Formula & Space group & Case & expt. & Theory & Remark & Volume per atom [Å³/atom] \\
\hline
InAlP$_2$ & P-4m2, #115 & - & - & PET-MAD-S 1.6 (machine-learned potential) & - & 23.0 \\
AuTe2Cl & Cmcm, No. 63 & -0.5% [100] uniaxial strain & unstrained AuTe2Cl (Cmcm): volume = 26.16 Å³/atom (diffraction) & PET-OMat-S (machine-learned potential) & - & 28.3 \\
VTiCN & R3m, #160 & - & - & GGA-PBEsol & - & 9.1 \\
delafossite CuTaN2 & R-3m & -2.4% biaxial strain in the (0001) plane & unstrained CuTaN2 (R-3m): volume = 12.38 Å³/atom (293 K, diffraction) & GGA-PBEsol & - & 11.8 \\
GeSiN2 & R3m & - & - & LDA & - & 12.9 \\
Ta$_2$NbWS$_8$ & P2/m, #10 & - & - & PW91 & - & 19.2 \\
thallium(I) chloride (TlCl) & Fm-3m, #225 & - & TlCl (Pm-3m): volume = 29.68 Å³/atom (diffraction) & GGA-PBE & - & 34.8 \\
cubic perovskite KMnF3 & Pm-3m & - & volume = 14.70 Å³/atom (298 K, diffraction) & LDA & not the ground state & 13.8 \\